DFT-r2SCAN run on trigonal Bi1 Mg1 O6 Te1 [P-31c] finished: bulk modulus B = 139 GPa
DFT-r2SCAN run on orthorhombic As1 Co1 [Pnma] finished: bulk modulus B = 162 GPa; vs measured: bulk modulus 123 GPa (MnP-type orthorhombic, high-pressure diffraction)
DFT-r2SCAN run on monoclinic Cu1 O3 V1 [Cm] finished: bulk modulus B = 19 GPa
r²SCAN+rVV10 run on CdIn2SnAs4 [I-42m] finished: bulk modulus B = 59 GPa
DFT-r2SCAN run on tetragonal Au3 In1 Mg4 Sr2 [P-4m2] finished: bulk modulus B = 50 GPa
DFT-r2SCAN run on monoclinic Ir3 Mn1 Rh1 [Cm] finished: bulk modulus B = 279 GPa
DFT-r2SCAN run on NbPtAu [Cmcm] finished: bulk modulus B = 222 GPa
r²SCAN+rVV10 run on monoclinic Bi2 F8 Pd1 [C2/m] finished: bulk modulus B = 75 GPa
r²SCAN+U run on BaMgVF7 [P21/c] finished: bulk modulus B = 62 GPa
DFT-r2SCAN run on tetragonal Bi2 Br1 Er1 O4 [P4/mmm] finished: bulk modulus B = 77 GPa
DFT-r2SCAN run on orthorhombic Al1 S3 Y1 [Pnma] finished: bulk modulus B = 90 GPa
r²SCAN+rVV10 run on Au(SeO3)Cl [P-1] finished: bulk modulus B = 26 GPa
r²SCAN+rVV10 run on trigonal Au2 Ba1 Ca1 Sb2 [P-3m1] finished: bulk modulus B = 57 GPa
DFT-r2SCAN run on tetragonal C1 Cu1 Ir1 Sr2 [P4/mmm] finished: bulk modulus B = 70 GPa
DFT-r2SCAN run on monoclinic Ga2 Mn1 Zn6 [C2/m] finished: bulk modulus B = 82 GPa
DFT-r2SCAN run on tetragonal Ba5 Eu8 O21 Zn4 [I4/m] finished: bulk modulus B = 121 GPa